DFT results

compound; space group; system; method; remark; highest optical phonon frequency at Γ [1/cm]; experimental value
Sn4S7Te; Pm; -; rVV10; without LO-TO splitting; 315; -
Sr2AsI; R-3m; +3% uniaxial strain along [1-100], other dimensions held; PBEsol; without LO-TO splitting; 149; -
HfNb2O7; Pa-3, cubic; -; r2SCAN; without LO-TO splitting; 998; -
RuPSe; P21/c, monoclinic; under 12 GPa pressure; r2SCAN; without LO-TO splitting; 423; -
Ca2MgTe3; P-3m1; -; r2SCAN; without LO-TO splitting; 245; -
Sr3Mg2Cu2As4; P-3m1, trigonal; -; HSE06; without LO-TO splitting; 289; -
CuNb2S5O; P1, triclinic; uniaxially strained by +4.5% along [010], zero transverse strain; PET-OMAD-S (machine-learned potential); without LO-TO splitting; 634; -
BiVO4; I41/a, tetragonal; keeping the YVO4 lattice; HSEsol; without LO-TO splitting; 900; unstrained BiVO4 (C2/c): highest zone-centre phonon = 831 cm⁻¹ (295 K, Raman scattering)